Relaxed structures from a DFT study of Co on Zr's site in ZrO2 (P42/nmc)

They can include metastable forms and reference structures, such as a clean host or a free molecule. Learned potentials proposed many of the starting structures, and made any amorphous part.

A periodic cell (CoO96Zr47, charge +6, atomic moments summing to 0.9 μB), relaxed in r2SCAN:
144
Lattice="0 -7.2017 10.4544 7.2017 -10.8025 0 7.2017 10.8025 0" pbc="T T T"
O 4.56 4.598 0.125
O 4.525 -6.362 0.237
O 8.111 -6.29 0.197
O 4.475 -2.778 0.221
O 8.087 -2.688 0.232
O 11.705 -2.685 0.175
O 8.051 0.886 0.243
O 11.715 0.899 0.234
O 8.144 8.085 0.239
O 0.951 0.872 0.35
O 8.046 4.457 0.261
O 4.496 0.884 0.4
Zr 4.699 2.831 1.082
Zr 7.953 -8.068 1.236
Zr 8.091 -4.486 1.204
Zr 11.679 -4.439 1.241
Zr 4.563 -4.579 1.326
Zr 0.942 -0.989 1.318
Zr 4.435 -1.031 1.264
Zr 8.035 -0.901 1.309
Zr 11.728 -0.898 1.279
Zr 8.117 2.665 1.31
Zr 11.659 2.664 1.303
Zr 8.038 6.271 1.294
O 2.892 2.377 2.174
O 9.897 -0.972 2.275
O 6.216 6.18 2.346
O 6.237 -8.142 2.37
O 6.397 -4.679 2.351
O 2.685 -4.52 2.369
O 9.862 -4.475 2.35
O 13.565 -0.816 2.403
O 6.258 2.497 2.397
O 9.901 2.695 2.384
O 2.694 -1.032 2.519
O 6.111 -0.624 2.456
O 8.212 -6.545 2.826
O 0.825 -2.818 2.818
O 4.577 -2.815 2.781
O 11.722 -2.68 2.818
O 8.196 0.855 2.846
O 4.411 4.353 2.783
O 4.491 -6.3 2.888
O 7.983 -2.568 2.854
O 11.671 0.849 2.852
O 3.39 1.401 2.927
O 8.049 4.425 2.883
O 8.116 -9.702 2.985
Zr 2.698 -2.922 3.778
Zr 9.855 -2.617 3.846
Zr 2.679 -6.369 3.913
Zr 6.32 -6.313 3.918
Zr 9.895 -6.11 3.913
Zr 13.462 -2.695 3.908
Zr 9.942 0.915 3.933
Zr 6.26 4.505 3.915
Zr 6.194 -9.942 3.971
Zr 6.258 -2.645 3.976
Zr 6.523 0.909 3.985
Co 9.339 -9.767 4.199
O 9.499 -8.167 4.806
O 6.215 -4.447 4.949
O 9.876 -4.398 4.946
O 6.283 -11.747 5.038
O 6.414 -8.14 4.993
O 2.71 -4.612 4.973
O 13.522 -4.488 4.96
O 9.904 -0.876 4.966
O 6.268 2.714 5.049
O 9.896 2.682 5.021
O 6.219 -0.872 5.083
O 3.462 0.25 5.126
O 4.559 1.133 5.154
O 11.567 -6.308 5.431
O 1.144 -2.597 5.41
O 4.277 -2.614 5.391
O 8.116 -10.053 5.486
O 4.537 -9.892 5.462
O 4.581 -6.345 5.508
O 8.102 -6.226 5.459
O 8.07 -2.66 5.463
O 11.691 -2.695 5.46
O 8.073 0.909 5.452
O 8.067 4.499 5.508
Zr 0.928 -4.489 6.523
Zr 4.502 -4.516 6.503
Zr 11.694 -4.452 6.539
Zr 8.092 -4.445 6.538
Zr 11.665 -0.911 6.524
Zr 4.483 -8.103 6.582
Zr 8.023 -8.035 6.557
Zr 8.138 -0.898 6.553
Zr 8.159 2.737 6.572
Zr 7.959 -11.794 6.663
Zr 11.827 -7.969 6.652
Zr 4.6 -1.018 6.675
O 9.883 -11.709 7.436
O 9.916 -8.157 7.415
O 2.716 -8.063 7.64
O 6.254 -8.092 7.642
O 9.894 -4.597 7.572
O 6.304 -4.468 7.563
O 13.498 -4.503 7.567
O 2.711 -4.406 7.573
O 9.905 -0.9 7.598
O 6.207 -11.753 7.665
O 6.384 -0.931 7.669
O 6.376 2.743 7.663
O 4.538 -2.637 8.025
O 4.556 0.892 7.956
O 8.056 -13.487 8.067
O 4.482 -9.903 8.08
O 8.049 -9.926 8.066
O 8.079 -6.387 8.08
O 11.73 -6.363 8.09
O 0.949 -6.238 8.139
O 11.659 -2.767 8.078
O 8.153 -2.726 8.079
O 8.126 0.913 8.075
O 4.49 -6.241 8.153
Zr 6.248 -13.523 9.146
Zr 9.897 -9.878 9.051
Zr 9.886 -6.288 9.124
Zr 2.686 -2.705 9.088
Zr 6.367 -2.66 9.126
Zr 6.34 0.913 9.146
Zr 2.706 -9.956 9.162
Zr 6.263 -9.92 9.158
Zr 6.298 -6.363 9.164
Zr 2.72 -6.302 9.226
Zr 13.548 -6.327 9.171
Zr 9.903 -2.723 9.175
O 9.892 -11.678 10.102
O 9.887 -8.105 10.095
O 6.372 -15.323 10.222
O 6.287 -11.721 10.22
O 13.538 -8.116 10.239
O 6.29 -4.5 10.167
O 9.864 -4.528 10.226
O 2.753 -4.445 10.208
O 9.882 -0.959 10.215
O 6.361 -0.86 10.217
O 2.729 -8.128 10.26
O 6.249 -8.146 10.259

A periodic cell (CoO96Zr47, charge +6, atomic moments summing to 0.9 μB), relaxed in r2SCAN:
144
Lattice="0 -7.2017 10.4544 7.2017 -10.8025 0 7.2017 10.8025 0" pbc="T T T"
O 11.734 -2.634 0.097
O 8.107 -6.172 0.16
O 4.466 -2.716 0.237
O 8.1 -2.645 0.172
O 8.072 0.927 0.198
O 11.795 0.941 0.226
O 4.478 4.555 0.191
O 8.087 8.004 0.191
O 4.556 -6.316 0.256
O 8.05 4.477 0.252
O 4.417 0.918 0.37
O 0.965 0.912 0.468
Zr 8.025 -7.95 1.163
Zr 11.738 -4.416 1.162
Zr 0.874 -1.038 1.196
Zr 8.125 -0.879 1.248
Zr 11.786 -0.854 1.25
Zr 4.567 2.809 1.234
Zr 4.522 -4.492 1.287
Zr 8.084 -4.386 1.265
Zr 4.533 -0.93 1.33
Zr 8.131 2.695 1.304
Zr 11.733 2.703 1.322
Zr 8.072 6.247 1.335
O 9.939 -0.916 2.248
O 9.97 -4.404 2.336
O 6.231 6.148 2.335
O 6.406 -8.288 2.403
O 2.72 -4.55 2.387
O 6.322 -4.464 2.356
O 2.589 -0.864 2.392
O 6.378 -0.923 2.373
O 13.623 -0.652 2.389
O 6.292 2.62 2.379
O 9.921 2.75 2.358
O 9.757 -8.66 2.615
O 8.192 -6.334 2.744
O 0.864 -2.775 2.811
O 4.475 -2.666 2.847
O 11.829 -2.582 2.766
O 8.164 0.909 2.797
O 11.635 0.911 2.84
O 4.365 4.309 2.814
O 4.594 -6.374 2.88
O 8.13 -2.69 2.853
O 8.079 4.459 2.918
O 4.52 0.561 3
Co 2.9 0.431 3.674
Zr 9.986 -2.516 3.778
Zr 2.755 -6.313 3.874
Zr 6.395 -6.307 3.91
Zr 9.9 -5.873 3.891
Zr 2.692 -2.801 3.909
Zr 6.3 -2.669 3.927
Zr 6.412 0.91 3.854
Zr 9.881 0.979 3.921
Zr 6.247 4.477 3.906
Zr 6.125 -9.888 3.969
O 9.639 -8.082 3.988
Zr 13.532 -2.672 3.966
O 8.313 -10.179 4.133
O 10.509 -8.896 4.786
O 6.451 -4.555 4.93
O 13.457 -4.482 4.943
O 3.08 -0.863 4.865
O 9.902 -0.831 4.948
O 6.3 -11.685 5.047
O 6.429 -8.075 5.015
O 2.605 -4.588 5.004
O 9.797 -4.199 4.989
O 5.99 -0.73 5.027
O 6.009 2.588 5.019
O 9.865 2.737 5.008
O 4.529 -9.84 5.449
O 8.337 -6.299 5.434
O 11.479 -6.211 5.417
O 0.978 -2.667 5.441
O 11.727 -2.634 5.435
O 8.046 0.934 5.412
O 4.529 -6.308 5.493
O 4.506 -2.851 5.456
O 7.849 -2.544 5.497
O 8.212 -9.928 5.555
O 7.864 4.448 5.55
Zr 8.055 -4.393 6.497
Zr 11.671 -4.392 6.53
Zr 11.66 -0.867 6.531
Zr 7.987 -11.797 6.622
Zr 4.414 -8.063 6.585
Zr 7.947 -7.974 6.616
Zr 11.749 -7.901 6.627
Zr 4.44 -4.571 6.597
Zr 0.871 -4.536 6.558
Zr 4.515 -1.105 6.595
Zr 8.084 -0.831 6.553
Zr 8.101 2.693 6.572
O 9.854 -8.037 7.42
O 9.849 -11.735 7.526
O 6.233 -11.701 7.647
O 2.657 -8.061 7.624
O 6.203 -8.044 7.649
O 9.88 -4.551 7.566
O 6.262 -4.481 7.592
O 13.449 -4.488 7.584
O 2.666 -4.42 7.645
O 6.316 -0.92 7.631
O 9.864 -0.87 7.576
O 6.321 2.778 7.647
O 4.494 0.928 7.778
O 8.039 -9.849 8.007
O 8.034 -13.483 8.06
O 4.46 -9.891 8.071
O 8.015 -6.306 8.058
O 11.702 -6.329 8.066
O 8.113 -2.741 8.084
O 11.648 -2.688 8.064
O 4.487 -2.644 8.069
O 8.076 0.927 8.056
O 4.427 -6.261 8.168
O 0.91 -6.206 8.203
Zr 9.882 -9.849 9.005
Zr 6.241 -13.444 9.143
Zr 9.834 -6.254 9.082
Zr 6.314 -2.687 9.132
Zr 2.648 -2.645 9.129
Zr 6.262 0.89 9.07
Zr 2.679 -9.949 9.157
Zr 6.242 -9.864 9.152
Zr 6.243 -6.282 9.178
Zr 13.487 -6.282 9.164
Zr 9.882 -2.718 9.157
Zr 2.667 -6.287 9.29
O 9.934 -11.61 10.12
O 9.927 -8.067 10.065
O 6.402 -15.254 10.22
O 6.285 -11.652 10.216
O 2.658 -8.142 10.225
O 6.223 -8.077 10.239
O 13.567 -8.11 10.201
O 6.197 -4.482 10.235
O 9.913 -4.505 10.216
O 6.267 -0.884 10.178
O 9.912 -0.945 10.21
O 2.672 -4.42 10.349

A periodic cell (CoO40Zr19, charge +6, atomic moments summing to 0.8 μB), relaxed in r2SCAN with forces of up to 0.28 eV/Å left:
60
Lattice="3.6008 7.2017 -5.2272 3.6008 7.2017 5.2272 7.2017 -3.6008 -5.2272" pbc="T T T"
O 10.046 2.915 -8.033
O 10.063 5.943 -8.014
O 7.984 4.397 -7.67
Zr 6.132 4.472 -6.629
Zr 9.69 4.421 -6.518
O 6.276 6.254 -5.477
O 6.139 2.668 -5.407
O 9.979 2.708 -5.376
O 13.44 9.941 -5.437
O 9.962 6.148 -5.339
O 8.095 1.005 -5.173
O 8.05 4.425 -5.128
O 11.71 8.049 -5.069
O 8.102 8.085 -4.836
Zr 4.413 6.311 -4.163
Zr 7.972 -0.763 -4.128
Zr 8.181 6.226 -4.055
Zr 8.149 9.968 -4.057
Zr 4.539 2.912 -3.955
Zr 8.02 2.697 -3.927
Zr 11.819 6.262 -3.89
Zr 11.73 9.866 -3.943
O 6.123 6.987 -3.025
O 6.089 9.352 -2.98
O 2.827 2.657 -2.757
O 9.753 2.797 -2.753
O 9.88 6.459 -2.779
O 9.839 9.769 -2.83
O 6.279 2.608 -2.744
O 4.636 4.626 -2.582
O 7.846 11.532 -2.557
O 8.104 0.778 -2.535
O 7.957 4.698 -2.521
O 11.9 8.164 -2.515
O 5.668 8.149 -2.319
O 4.548 0.441 -2.124
O 7.973 8.212 -1.705
Zr 2.86 4.567 -1.361
Zr 10.116 8.159 -1.395
Zr 6.36 0.766 -1.269
Zr 2.7 0.921 -1.273
Zr 6.322 4.307 -1.299
Zr 9.806 4.633 -1.33
Zr 6.183 11.772 -1.282
Co 6.602 8.136 -0.586
O 6.653 6.325 -0.45
O 6.301 2.597 -0.178
O 2.771 2.818 -0.193
O 6.344 9.932 -0.208
O 9.768 6.45 -0.141
O 8.022 11.763 0.031
O 8.07 4.457 0.147
O 4.69 4.603 0.09
O 0.84 0.985 0.156
O 4.903 7.982 0.196
O 7.689 8.119 0.777
Zr 4.331 6.301 1.408
Zr 8.118 6.144 1.455
O 6.169 6.115 2.309
O 4.448 8.147 2.797

A periodic cell (CoO40Zr19, charge +6, atomic moments summing to 1 μB), relaxed in r2SCAN with forces of up to 0.36 eV/Å left:
60
Lattice="3.6008 7.2017 -5.2272 3.6008 7.2017 5.2272 7.2017 -3.6008 -5.2272" pbc="T T T"
O 10.033 2.914 -8.044
O 10.063 5.945 -8.017
O 7.985 4.404 -7.666
Zr 6.133 4.473 -6.627
Zr 9.692 4.418 -6.523
O 6.266 6.247 -5.463
O 6.148 2.68 -5.405
O 9.988 2.71 -5.383
O 13.422 9.97 -5.449
O 9.966 6.144 -5.344
O 8.097 1.008 -5.182
O 8.059 4.427 -5.129
O 11.732 8.047 -5.069
O 8.097 8.079 -4.822
Zr 4.399 6.312 -4.163
Zr 7.967 -0.762 -4.136
Zr 8.184 6.218 -4.05
Zr 4.533 2.912 -3.955
Zr 8.143 9.96 -4.044
Zr 8.016 2.697 -3.933
Zr 11.829 6.247 -3.908
Zr 11.718 9.869 -3.936
O 6.119 6.956 -3.018
O 6.071 9.335 -2.987
O 2.822 2.661 -2.754
O 9.764 2.788 -2.761
O 9.889 6.46 -2.791
O 9.849 9.781 -2.834
O 6.275 2.605 -2.747
O 4.631 4.628 -2.58
O 7.847 11.527 -2.55
O 8.107 0.781 -2.543
O 7.954 4.691 -2.523
O 11.894 8.169 -2.521
O 5.663 8.126 -2.31
O 4.557 0.446 -2.104
O 7.969 8.258 -1.712
Zr 2.855 4.562 -1.36
Zr 10.114 8.168 -1.4
Zr 6.374 0.765 -1.262
Zr 2.699 0.918 -1.27
Zr 6.308 4.303 -1.303
Zr 9.802 4.653 -1.341
Zr 6.18 11.79 -1.291
Co 6.676 8.132 -0.614
O 6.634 6.313 -0.385
O 6.303 2.594 -0.177
O 2.76 2.81 -0.19
O 6.357 9.911 -0.221
O 9.771 6.456 -0.15
O 7.994 11.768 0.029
O 0.84 0.983 0.15
O 8.039 4.498 0.135
O 4.671 4.578 0.092
O 4.93 7.959 0.19
O 7.728 8.118 0.79
Zr 4.348 6.291 1.391
Zr 8.112 6.163 1.482
O 6.162 6.129 2.342
O 4.443 8.149 2.792

A periodic cell (CoO96Zr47, charge +6, atomic moments summing to 1 μB), relaxed in r2SCAN with forces of up to 0.12 eV/Å left:
144
Lattice="0 -7.2017 10.4544 7.2017 -10.8025 0 7.2017 10.8025 0" pbc="T T T"
O 8.028 -6.203 0.143
O 4.496 -6.347 0.235
O 4.45 -2.763 0.191
O 8.04 -2.67 0.208
O 8.008 0.882 0.205
O 11.78 0.882 0.224
O 8.073 4.416 0.231
O 4.44 4.507 0.188
O 8.053 7.956 0.16
O 11.708 -2.713 0.284
O 0.837 0.88 0.26
O 4.372 0.882 0.391
Zr 7.964 -7.997 1.07
Zr 0.776 -1.042 1.089
Zr 4.484 -4.566 1.245
Zr 4.529 -0.987 1.206
Zr 4.53 2.74 1.217
Zr 11.678 -4.537 1.258
Zr 8.084 -4.45 1.295
Zr 8.08 -0.884 1.313
Zr 11.692 -0.874 1.304
Zr 8.082 2.646 1.309
Zr 11.692 2.668 1.287
Zr 8.075 6.175 1.308
O 6.388 -8.378 2.339
O 6.252 -4.474 2.339
O 9.881 -0.95 2.344
O 6.232 -0.739 2.339
O 2.455 -0.294 2.254
O 2.444 2.068 2.255
O 6.245 2.528 2.346
O 9.888 2.705 2.347
O 2.714 -4.594 2.393
O 9.906 -4.438 2.388
O 13.605 -0.662 2.36
O 6.251 6.218 2.356
O 8.162 -6.392 2.753
O 8.036 -2.651 2.84
O 0.962 -2.648 2.757
O 11.786 -2.591 2.832
O 4.363 -2.523 2.791
O 8.146 0.879 2.82
O 11.604 0.867 2.835
O 4.351 4.296 2.784
O 4.578 -6.448 2.865
O 2.029 0.887 2.942
O 8.054 4.427 2.863
O 4.325 0.913 3.519
Zr 9.907 -2.63 3.843
Zr 6.115 -9.918 3.916
Zr 2.715 -6.406 3.857
Zr 6.369 -6.347 3.925
Zr 6.237 -2.726 3.91
Zr 13.568 -2.691 3.91
Zr 6.411 0.882 3.937
Zr 9.862 0.899 3.938
Zr 6.249 4.488 3.936
Zr 9.876 -6.169 3.973
Zr 2.68 -2.888 3.973
Co 3.038 0.88 4.667
O 6.515 -8.181 4.942
O 10.072 -8.081 4.946
O 6.394 -4.555 4.915
O 13.571 -4.465 4.927
O 2.909 -0.959 4.923
O 6.465 -11.666 4.958
O 2.652 -4.668 4.998
O 9.857 -4.387 4.974
O 6.085 -0.898 4.971
O 9.891 -0.879 4.986
O 6.066 2.652 4.971
O 9.88 2.665 5.011
O 4.57 -9.899 5.417
O 8.207 -6.301 5.447
O 11.682 -6.148 5.415
O 4.478 -2.91 5.419
O 1.012 -2.732 5.43
O 7.986 -2.643 5.447
O 11.765 -2.647 5.42
O 8.002 0.889 5.424
O 8.522 -9.934 5.458
O 4.596 -6.391 5.478
O 7.935 4.411 5.481
O 4.175 0.878 6.05
Zr 8.107 -11.759 6.519
Zr 8.116 -8.092 6.518
Zr 11.696 -7.881 6.545
Zr 0.871 -4.569 6.522
Zr 8.08 -4.454 6.495
Zr 11.684 -4.387 6.538
Zr 4.489 -1.167 6.535
Zr 8.089 -0.908 6.54
Zr 11.673 -0.907 6.535
Zr 4.463 -8.124 6.591
Zr 4.46 -4.649 6.586
Zr 8.084 2.683 6.583
O 6.291 -11.744 7.548
O 9.884 -11.757 7.6
O 2.684 -8.106 7.621
O 6.298 -8.091 7.563
O 9.893 -8.132 7.617
O 2.675 -4.562 7.614
O 6.29 -4.562 7.572
O 9.886 -4.496 7.577
O 13.474 -4.53 7.56
O 6.279 -0.874 7.588
O 9.886 -0.924 7.578
O 6.267 2.632 7.599
O 8.078 -13.535 8.021
O 4.477 -9.932 8.033
O 8.028 -9.927 8.012
O 4.489 -2.743 8.043
O 8.135 0.875 8.031
O 0.879 -6.343 8.104
O 8.101 -6.337 8.057
O 11.681 -6.315 8.058
O 8.074 -2.717 8.068
O 11.669 -2.693 8.055
O 4.465 -6.34 8.161
O 4.456 0.835 8.491
Zr 6.287 -13.459 9.076
Zr 2.705 -9.992 9.132
Zr 6.25 -9.919 9.104
Zr 6.323 -6.324 9.109
Zr 9.878 -6.333 9.118
Zr 13.481 -6.329 9.137
Zr 9.877 -2.775 9.139
Zr 2.66 -2.655 9.105
Zr 6.286 -2.735 9.124
Zr 6.402 0.799 9.128
Zr 9.729 -9.876 9.163
Zr 2.654 -6.313 9.215
O 6.313 -15.279 10.152
O 6.239 -11.69 10.163
O 9.847 -11.68 10.223
O 2.635 -8.198 10.246
O 13.528 -8.173 10.188
O 6.161 -8.128 10.191
O 9.886 -8.088 10.238
O 9.912 -4.564 10.212
O 6.168 -4.521 10.202
O 2.622 -4.449 10.239
O 6.279 -0.981 10.21
O 9.878 -0.976 10.204

A periodic cell (CoO40Zr19, charge -5), relaxed in r2SCAN with forces of up to 0.28 eV/Å left:
60
Lattice="3.6008 7.2017 -5.2272 3.6008 7.2017 5.2272 7.2017 -3.6008 -5.2272" pbc="T T T"
O 9.998 2.663 -8.157
O 8.234 4.55 -7.55
Zr 6.475 4.497 -6.504
Zr 10.087 4.516 -6.548
O 6.374 2.675 -5.616
O 9.621 2.653 -5.626
O 9.675 6.392 -5.595
O 6.341 6.339 -5.472
O 13.491 9.803 -5.526
O 11.623 8.051 -4.959
O 8.035 8.211 -5.029
O 8.054 0.826 -4.897
O 4.58 4.488 -4.906
O 7.996 4.526 -4.847
O 10.917 4.472 -4.64
Zr 4.523 2.618 -4.005
Zr 11.827 6.19 -3.974
Zr 8.204 6.44 -3.955
Zr 8.203 -0.994 -3.917
Zr 8.184 2.681 -3.929
Zr 11.819 9.835 -3.941
Zr 8.21 9.936 -3.865
Zr 4.686 6.283 -3.84
O 6.315 2.616 -2.976
O 6.378 10.146 -2.992
O 10.04 10.088 -2.974
O 6.407 -0.863 -2.916
O 10.004 2.609 -2.923
O 6.46 6.064 -2.911
O 9.936 6.227 -2.872
O 2.791 2.723 -2.838
O 8.319 8.175 -2.547
O 4.53 0.885 -2.387
O 4.636 8.077 -2.426
O 11.728 8.127 -2.35
O 8.164 0.95 -2.291
O 4.556 4.533 -2.281
O 8.237 11.677 -2.273
O 8.169 4.266 -2.242
Zr 6.367 0.964 -1.367
Zr 2.78 0.899 -1.314
Zr 9.974 4.376 -1.337
Zr 2.725 4.489 -1.304
Zr 6.375 4.623 -1.274
Zr 9.893 7.988 -1.308
Zr 6.421 11.571 -1.335
Co 5.295 8.105 -0.387
O 2.621 2.69 -0.305
O 6.288 2.737 -0.323
O 9.973 6.169 -0.319
O 6.456 6.313 -0.173
O 6.437 9.853 -0.239
O 0.925 0.817 0.261
O 4.461 4.546 0.267
O 8.174 4.456 0.314
O 8.441 8.039 0.312
Zr 8.16 6.28 1.303
Zr 4.67 6.377 1.279
O 6.414 6.277 2.433
O 4.595 8.068 2.915

A periodic cell (CoO96Zr47, charge -5), relaxed in r2SCAN:
144
Lattice="0 -7.2017 10.4544 7.2017 -10.8025 0 7.2017 10.8025 0" pbc="T T T"
O 0.902 0.901 0.199
O 4.507 0.898 0.165
O 4.518 -6.271 0.281
O 8.1 -6.31 0.272
O 4.542 -2.67 0.268
O 8.144 -2.701 0.311
O 11.687 -2.7 0.295
O 8.146 0.907 0.28
O 11.684 0.915 0.281
O 4.537 4.496 0.29
O 8.113 4.53 0.274
O 8.095 8.137 0.257
Zr 8.153 -8.156 1.328
Zr 4.507 -4.462 1.309
Zr 8.131 -4.525 1.327
Zr 11.693 -4.52 1.334
Zr 8.125 -0.894 1.329
Zr 11.693 -0.878 1.331
Zr 0.953 -0.836 1.335
Zr 4.52 -0.824 1.323
Zr 4.516 2.632 1.315
Zr 8.111 2.717 1.299
Zr 11.707 2.719 1.306
Zr 8.118 6.343 1.302
O 6.321 -8.044 2.298
O 9.94 -7.874 2.252
O 2.71 -4.509 2.287
O 6.315 -4.498 2.317
O 9.909 -4.46 2.343
O 2.741 -1.094 2.252
O 6.322 -1.01 2.32
O 13.523 -0.925 2.298
O 9.901 2.732 2.304
O 6.321 2.851 2.303
O 6.314 6.344 2.312
O 9.902 -0.873 2.353
O 4.653 0.917 2.687
O 8.126 -9.889 2.764
O 4.49 -6.258 2.879
O 8.107 -6.262 2.894
O 4.518 -2.758 2.927
O 0.909 -2.705 2.885
O 8.123 -2.73 2.912
O 11.684 -2.707 2.9
O 8.069 0.923 2.871
O 11.689 0.918 2.866
O 4.515 4.6 2.94
O 8.118 4.579 2.881
Zr 6.376 -9.898 3.88
Zr 9.913 -6.49 3.942
Zr 6.308 -6.308 3.884
Zr 2.704 -6.196 3.927
Zr 6.325 -2.714 3.917
Zr 13.516 -2.676 3.883
Zr 2.716 -2.496 3.933
Zr 6.241 0.904 3.902
Zr 9.895 0.899 3.943
Zr 6.329 4.532 3.909
Zr 9.909 -2.797 3.968
O 5.899 -11.744 4.823
Co 8.805 -9.897 4.839
O 5.922 -8.047 4.83
O 6.27 -4.528 4.946
O 13.465 -4.455 4.942
O 2.635 -4.357 4.917
O 6.442 -0.922 4.896
O 9.797 -0.949 4.908
O 6.448 2.736 4.88
O 9.802 2.769 4.88
O 9.845 -4.635 4.953
O 9.993 -8.173 5.058
O 2.793 -0.823 5.061
O 7.986 -13.388 5.469
O 7.995 -6.401 5.474
O 11.767 -6.343 5.52
O 4.329 -6.217 5.514
O 8.108 -2.778 5.53
O 4.565 -2.648 5.517
O 8.169 0.905 5.533
O 8.103 4.596 5.494
O 4.222 -9.893 5.563
O 11.519 -2.768 5.554
O 4.848 0.907 5.581
O 7.212 -9.905 5.818
Zr 8.197 -11.584 6.527
Zr 8.191 -8.218 6.519
Zr 11.656 -8.152 6.533
Zr 4.525 -8.074 6.484
Zr 8.112 -4.599 6.508
Zr 11.697 -4.544 6.54
Zr 0.899 -4.391 6.488
Zr 4.507 -4.448 6.522
Zr 8.109 -0.923 6.491
Zr 11.726 -0.907 6.503
Zr 4.464 -0.836 6.533
Zr 8.103 2.745 6.465
O 2.699 -8.085 7.534
O 2.696 -4.495 7.529
O 6.305 -4.512 7.542
O 13.509 -4.487 7.537
O 6.306 -0.923 7.548
O 6.31 2.721 7.531
O 6.293 -11.795 7.564
O 6.292 -8.017 7.567
O 9.897 -4.507 7.555
O 9.902 -0.914 7.556
O 9.948 -11.705 7.695
O 9.94 -8.095 7.692
O 8.134 -13.559 8.124
O 4.53 -9.896 8.108
O 0.898 -6.292 8.073
O 4.503 -6.268 8.071
O 11.706 -6.262 8.128
O 8.134 -6.244 8.123
O 4.505 -2.749 8.14
O 8.104 -2.71 8.129
O 11.698 -2.736 8.139
O 4.509 0.905 8.138
O 8.109 0.903 8.115
O 8.126 -9.901 8.183
Zr 6.314 -13.481 9.128
Zr 2.708 -9.874 9.116
Zr 2.7 -6.299 9.076
Zr 6.304 -6.313 9.087
Zr 13.523 -6.293 9.114
Zr 6.311 -2.694 9.147
Zr 9.9 -2.673 9.128
Zr 6.332 0.919 9.139
Zr 6.298 -9.885 9.152
Zr 9.929 -9.905 9.212
Zr 9.914 -6.297 9.171
Zr 2.708 -2.704 9.172
O 6.283 -15.31 10.148
O 2.704 -8.079 10.137
O 13.465 -8.085 10.149
O 6.327 -11.683 10.166
O 9.914 -11.725 10.236
O 6.355 -8.085 10.171
O 9.919 -8.092 10.232
O 2.708 -4.526 10.153
O 6.34 -4.512 10.154
O 9.912 -4.472 10.165
O 6.311 -0.883 10.157
O 9.915 -0.863 10.152

A periodic cell (CoO40Zr19, charge -5), relaxed in r2SCAN with forces of up to 0.21 eV/Å left:
60
Lattice="3.6008 7.2017 -5.2272 3.6008 7.2017 5.2272 7.2017 -3.6008 -5.2272" pbc="T T T"
O 9.893 2.548 -8.157
O 8.206 4.5 -7.528
Zr 10.032 4.532 -6.62
Zr 6.389 4.484 -6.446
O 6.484 2.601 -5.588
O 9.721 2.801 -5.59
O 9.823 6.287 -5.566
O 6.326 6.394 -5.465
O 13.56 9.8 -5.519
O 8.151 8.16 -5.071
O 4.707 4.47 -4.973
O 7.938 4.548 -4.85
O 11.434 8.127 -4.879
O 8.269 0.854 -4.849
Zr 8.112 -1.025 -3.966
Zr 8.091 6.426 -3.963
Zr 4.306 2.682 -3.906
Zr 8.105 2.702 -3.911
Zr 4.544 6.281 -3.915
Zr 11.784 6.256 -3.927
Zr 8.058 9.923 -3.915
Zr 11.701 9.902 -3.916
O 6.219 2.642 -2.961
O 9.987 2.763 -2.962
O 6.339 6.094 -2.95
O 6.262 10.114 -2.953
O 6.353 -0.727 -2.914
O 9.852 6.133 -2.915
O 9.911 10.057 -2.928
O 2.638 2.887 -2.684
O 4.42 8.064 -2.58
O 8.181 8.142 -2.578
O 4.471 0.917 -2.382
O 4.445 4.504 -2.358
O 8.159 11.702 -2.356
O 11.599 8.108 -2.298
O 8.117 1.136 -2.244
O 8.089 4.274 -2.246
Zr 2.701 0.899 -1.39
Zr 6.235 4.51 -1.431
Zr 9.773 8.072 -1.395
Zr 6.368 11.692 -1.428
Zr 6.307 0.961 -1.321
Zr 9.9 4.441 -1.323
Zr 2.614 4.52 -1.22
O 6.254 2.804 -0.291
O 9.989 6.318 -0.339
O 2.68 2.609 -0.24
O 6.373 6.004 -0.142
O 6.236 10.188 -0.148
O 0.854 0.842 0.155
O 4.42 8.079 0.209
O 8.184 8.121 0.21
O 4.295 4.531 0.254
Co 6.302 8.102 0.297
O 8.383 4.474 0.35
Zr 4.698 6.318 1.322
Zr 8.02 6.344 1.301
O 6.364 6.118 2.548
O 4.533 8.092 2.844
